DFT results

We ran DFT (r2SCAN) on InAg$_{2}$MgBa [I$\bar{4}$m2] and found that its volume is 26.6 Å³ per atom.
When a (110)-oriented surface of CsIF [I4/mmm] (9.3 Å film) is calculated with DFT-PBEsol, the electron affinity is 3.02 eV.
We ran SevenNet-l3i5 (machine-learned potential) on a (110)-oriented surface of GaV$_{2}$Ti$_{2}$S$_{8}$ [Imm2] (14.5 Å film) and found that its surface formation energy is 0.25 J m⁻².
When LaYbS3 [Cmcm] is calculated with hybrid DFT (HSE06) (remark: 4f levels left out), the theoretical energy band gap is 1.57 eV. Measurements on LaYbS3 (Pnma) find a band gap of 1.6 eV (diffuse reflectance).
When the (100) surface of AuSb [Pnma] (12.3 Å film) is calculated with hybrid DFT (HSE06), the theoretical energy band gap is 0.00 eV.
When Al$_{6}$Sc$_{2}$Y [P6/mmm] is calculated with DFT-PBEsol, the formation enthalpy is -0.47 eV/atom.
We ran DFT (r2SCAN) on the neutral Rb vacancy (next to 4 S and 2 Se) in TaRb$_{3}$S$_{2}$Se$_{2}$ [Fmm2] (32-atom cell) and found that its total spin moment m$_{s}$ of the cell is 0.930 Bohr magnetons and its largest local magnetic moment (spin contribution) is 0.098 Bohr magnetons.
When GaSb [R$\bar{3}$m] is calculated with DFT (LDA), the electronic DOS in a window of about ±0.2 eV centered on the Fermi energy is 0.039 states/eV per atom.
We ran DFT (r2SCAN) on Gd substituting for Y in YPd5Te [P4/mmm] (1 in 4) and found that its electronic DOS in a window of about ±0.4 eV centered on the Fermi energy is 0.348 states/eV per atom, its DOS spin polarization near E$_{F}$ is 0.20 %, its total spin moment m$_{s}$ of the cell is 7.066 Bohr magnetons and its largest local magnetic moment (spin contribution) is 7.054 Bohr magnetons.
When Pd$_{3}$NiMn$_{4}$ [I4/mmm] is calculated with DFT-PBEsol (remark: not the ground state), the electronic DOS in a window of about ±0.4 eV centered on the Fermi energy is 0.603 states/eV per atom, the DOS spin polarization near E$_{F}$ is -40.72 %, the largest local magnetic moment (spin contribution) is 3.746 Bohr magnetons, the magnetocrystalline anisotropy energy (positive for an easy axis) is 0.004 meV atom⁻¹, the E$_{MCA}$/V (easy axis positive) is 0.043 MJ/m³ and the orbital moment m$_{orb}$ of the most strongly magnetic element is 0.010 Bohr magnetons.
We ran DFT-PBEsol on a (100)-oriented film of MgCaBa$_{6}$ (about 10 Å thick ({110} on the underlying tetragonal axes), with Eu for the outermost Ca) and found that its electronic DOS in a window of about ±0.2 eV centered on the Fermi energy is 1.598 states/eV per atom, its DOS spin polarization near E$_{F}$ is 4.13 % and its largest local magnetic moment (spin contribution) is 7.273 Bohr magnetons.
When Sn$_{4}$Ga$_{6}$PdCuCa$_{6}$ [P$\bar{6}$2m] is calculated with DFT-PBEsol (remark: doubtful), the ΔH$_{mix}$ relative to Ca$_{3}$PdGa$_{3}$Sn$_{2}$ (P$\bar{6}$2m) and Ca$_{3}$CuGa$_{3}$Sn$_{2}$ (P$\bar{6}$2m) is -2.911 meV atom⁻¹.
When CrCsSe$_{2}$ [R$\bar{3}$m] is calculated with DFT-PBEsol, the volume is 25.1 Å³ per atom.
When Se at the Br position in MoCs$_{2}$Br$_{6}$ [Fm$\bar{3}$m] (1 in 24) is calculated with AM05 (remark: doubtful: it includes the strain energy of another functional's geometry), the substitution energy is 0.84 eV.
When a (001)-oriented film of MgAs$_{2}$ (about 8 Å thick, with Bi for the outermost As) is calculated with DFT (LDA), the theoretical smallest valence-to-conduction band gap at the same k-point is 0.976 eV.
We ran hybrid DFT (HSE06) on Mn at the Ir position in IrPbNaH$_{6}$ [F$\bar{4}$3m] (1 in 4) and found that its theoretical HOMO-LUMO gap is 1.605 eV, its total spin moment m$_{s}$ of the cell is 2 Bohr magnetons and its largest local magnetic moment (spin contribution) is 2.176 Bohr magnetons.
We ran DFT (r2SCAN) on vanadium at the Ga position in delafossite GaCuO$_{2}$ (14.3% V) and found that its absorption edge at α = 10 μm⁻¹ is 3.042 eV, its reflectance R at λ = 589 nm is 19.46 %, its n(589 nm) is 2.578, its k (589 nm) is 0.037, its n(193 nm) is 1.887 and its k (193 nm) is 0.793.
We ran DFT (r2SCAN) on InRhLa [P$\bar{6}$2m] and found that its electronic DOS in a window of about ±0.2 eV centered on the Fermi energy is 0.710 states/eV per atom.
We ran MACE-MPA-0 (machine-learned potential) on MgCdCu3Si [P63mc] and found that its polycrystalline transverse sound velocity is 2.682 km/s and its Debye temperature derived from elastic moduli is 363.4 K.
We ran DFT (r2SCAN) on a (110)-oriented surface of NbHfN$_{2}$ [Pbcm] (8.0 Å film) and found that its WF is 3.61 eV.
We ran DFT-PBEsol on Cd at the Al position (site 1 of 3) in Al$_{4}$CuPt$_{3}$Ca$_{2}$ [C222] (1 in 12) and found that its electronic DOS in a window of about ±0.4 eV centered on the Fermi energy is 0.481 states/eV per atom.
When Te at the S position in ZnCu$_{2}$AsS$_{4}$ [I$\bar{4}$2m] (1 in 16) is calculated with DFT-PBEsol, the electronic DOS in a window of about ±0.4 eV centered on the Fermi energy is 0.368 states/eV per atom.
When neutral Mg on the Au site (site 1 of 4) in Au$_{9}$MnMg$_{2}$ [P4/mmm] (24-atom cell, from the pure elements) is calculated with DFT (r2SCAN), the formation energy is -0.68 eV.
We ran HSE06+D3(BJ) on a sheet of Na2ZrCl6 [R-3] (1 layer) and found that its theoretical energy band gap is 5.22 eV.
When the neutral S vacancy (site 1 of 2) in ordered La$_{3}$AsSe$_{0.5}$S$_{1.5}$ [C2/m] (36-atom cell) is calculated with DFT-PBEsol, the electronic DOS in a window of about ±0.4 eV centered on the Fermi energy is 0.514 states/eV per atom.
When a (010)-oriented surface of Ni$_{2}$Ti$_{4}$P$_{3}$ [Amm2] (16.1 Å film) is calculated with DFT (r2SCAN), the surface formation energy is 2.22 J m⁻².
We ran hybrid DFT (HSE06) on PdRb$_{2}$O$_{2}$ [Cmc2$_{1}$] and found that its volume is 18.4 Å³ per atom.
When a (0001)-oriented surface of AlCo$_{2}$Ge$_{2}$ [P$\bar{3}$m1] (14.1 Å film) is calculated with DFT (r2SCAN), the WF is 4.91 eV.
When the (110) surface of MgRuRhSi [F-43m] (12.6 Å film) is calculated with DFT (r2SCAN), the ⟨d$_{NN}$⟩ is 2.519 angstrom, the slab thickness between the outermost nuclei is 11.33 angstrom and the min. internuclear distance is 2.447 angstrom.
We ran vdW-DF-cx on L21 AlCu$_{2}$Mn and found that its electronic DOS in a window of about ±0.4 eV centered on the Fermi energy is 0.378 states/eV per atom, its DOS spin polarization near E$_{F}$ is -11.41 % and its largest local magnetic moment (spin contribution) is 3.299 Bohr magnetons. In the lab, it shows an ordered moment of 3.7 μB (for Mn, 77 K, neutron diffraction).
We ran HSE06+BSE on ZnSiO$_{3}$ [Amm2] and found that its index of refraction at 589 nm (excitons included) is 1.686. In the lab, ZnSiO3 (amorphous) shows a refractive index of 1.65 (at 589 nm).
We ran SCAN+rVV10 on La at the Y position (6-fold site) in Ga$_{2}$Co$_{3}$Y [P6/mmm] (1 in 6) and found that its electronic DOS in a window of about ±0.4 eV centered on the Fermi energy is 0.641 states/eV per atom, its DOS spin polarization near E$_{F}$ is -33.42 %, its total spin moment m$_{s}$ of the cell is 20.09 Bohr magnetons and its largest local magnetic moment (spin contribution) is 1.708 Bohr magnetons.